Calculated properties

alpha-RbN3 in I4/mcm, Na substituting for Rb, 1 in 8 by evGW0@PBEsol => calculated largest E_g near the Fermi energy 7.226 eV, calculated energy separation between the highest filled and lowest empty states 7.226 eV
CuInTe2 in I-42d by PBE0 => calculated largest E_g near the Fermi energy 1.596 eV, calculated energy separation between the highest filled and lowest empty states 1.596 eV; vs lab value: band gap 1.01 eV (chalcopyrite)
ordered Sc0.4In0.4Ga0.2N in Immm, neutral gallium on the scandium site, 30 atoms per supercell by r2SCAN => calculated largest E_g near the Fermi energy 1.435 eV, calculated energy separation between the highest filled and lowest empty states 1.435 eV
AlB4N5 in I-4, Pb substituting for Al, 1 in 4 by PBEsol => calculated largest E_g near the Fermi energy 3.257 eV, calculated energy separation between the highest filled and lowest empty states 0.364 eV
Ba2AuP in R-3m, neutral interstitial hydrogen atom, 28 atoms per supercell by HSE06 => calculated largest E_g near the Fermi energy 1.159 eV, calculated energy separation between the highest filled and lowest empty states 0.000 eV
In5AlAs4Sb2 in P1 by HISS+SOC => calculated largest E_g near the Fermi energy 0.520 eV, calculated energy separation between the highest filled and lowest empty states 0.520 eV
chalcopyrite MgSnSb2 by HSE06 => calculated largest E_g near the Fermi energy 1.049 eV, calculated energy separation between the highest filled and lowest empty states 1.049 eV
RbNaIrF6 in P312, neutral sodium interstitial, 27 atoms per supercell by r2SCAN+D3(BJ) => calculated largest E_g near the Fermi energy 2.781 eV, calculated energy separation between the highest filled and lowest empty states 0.000 eV
Cs2LiAlCl6 in Fm-3m by RS-DDH => calculated largest E_g near the Fermi energy 6.662 eV, calculated energy separation between the highest filled and lowest empty states 6.662 eV
ordered ZnSe0.5Te0.5 in Pmm2, neutral selenium vacancy defect (site 2 of 2), 24 atoms per supercell by HSE06 => calculated largest E_g near the Fermi energy 1.700 eV, calculated energy separation between the highest filled and lowest empty states 1.700 eV; vs lab value: undoped ZnSe0.5Te0.5 (alloy, F-43m): band gap 2.3 eV
ZnTe in P6_422 by r2SCAN+rVV10 => calculated largest E_g near the Fermi energy 1.064 eV, calculated energy separation between the highest filled and lowest empty states 1.064 eV; vs lab value: ZnTe (phase not stated): band gap 2.26 eV (300 K, direct; zincblende and wurtzite not distinguished)
SrZnF4 in C2/c, K substituting for Sr, 1 in 4 by PBEsol+D3 => calculated largest E_g near the Fermi energy 5.433 eV, calculated energy separation between the highest filled and lowest empty states 0.000 eV
SrTa4O11 in P6322, Ca substituting for Ta (site 2 of 2), 1 in 8 by MS0 => calculated largest E_g near the Fermi energy 2.004 eV, calculated energy separation between the highest filled and lowest empty states 0.000 eV
LiCaN in P4_2/mmc by HSE06 => calculated largest E_g near the Fermi energy 2.010 eV, calculated energy separation between the highest filled and lowest empty states 2.010 eV
calcium titanate-type MgAl2O4, silver atom occupying a magnesium lattice site, substituted fraction x = 1/10 by evGW0@r2SCAN (remark: doubtful) => calculated largest E_g near the Fermi energy 3.659 eV
LuVO4 in C2/c, Rh substituting for Lu, 1 in 4 by HSE06 => calculated largest E_g near the Fermi energy 1.972 eV, calculated energy separation between the highest filled and lowest empty states 1.972 eV, cell spin magnetic moment 4 μ_B, largest on-site spin moment 2.815 μ_B; vs lab value: undoped LuVO4 (I41/amd): band gap 3.8 eV (single crystal)
HfI3 in P-31m by rev-vdW-DF2 => calculated largest E_g near the Fermi energy 0.597 eV, calculated energy separation between the highest filled and lowest empty states 0.000 eV
Zn3Al2Te6 in R3, neutral tellurium vacancy defect (site 3 of 4), 33 atoms per supercell by DD-RSH-CAM => calculated largest E_g near the Fermi energy 1.951 eV, calculated energy separation between the highest filled and lowest empty states 1.951 eV
ZnSnSb2 in I-42d by SOGGA11 (remark: doubtful: the k-points may have missed a band edge, or a crossing of bands) => calculated largest E_g near the Fermi energy 0.208 eV, calculated energy separation between the highest filled and lowest empty states 0.208 eV; vs lab value: band gap 0.4 eV
BaNiO3 in P6_3mc, gold atom occupying a nickel lattice site, substituted fraction x = 1/6 by r2SCAN0 (remark: doubtful: the run may have ended in a false, metastable or unconverged electronic or spin state) => calculated largest E_g near the Fermi energy 1.917 eV, calculated energy separation between the highest filled and lowest empty states 0.000 eV
Cd4Hg2S3Se3 in Pmm2 by HSE06 => calculated largest E_g near the Fermi energy 1.135 eV, calculated energy separation between the highest filled and lowest empty states 1.135 eV
Cd5S2SeTe2 in Cm, neutral Se-on-S antisite (site 1 of 2), 30-atom cell by PBEsol => calculated largest E_g near the Fermi energy 0.419 eV, calculated energy separation between the highest filled and lowest empty states 0.419 eV
K2Li3Br5 in C2/m, neutral F interstitial, 30-atom cell by PBEsol+D3(BJ) => calculated largest E_g near the Fermi energy 3.653 eV, calculated energy separation between the highest filled and lowest empty states 0.448 eV
K2NiF4-type Ca2SiO4 in I4/mmm, vanadium atom occupying a silicon lattice site, substituted fraction x = 1/9 by HSE06 => calculated largest E_g near the Fermi energy 3.063 eV, calculated energy separation between the highest filled and lowest empty states 3.063 eV, cell spin magnetic moment 1 μ_B, largest on-site spin moment 0.825 μ_B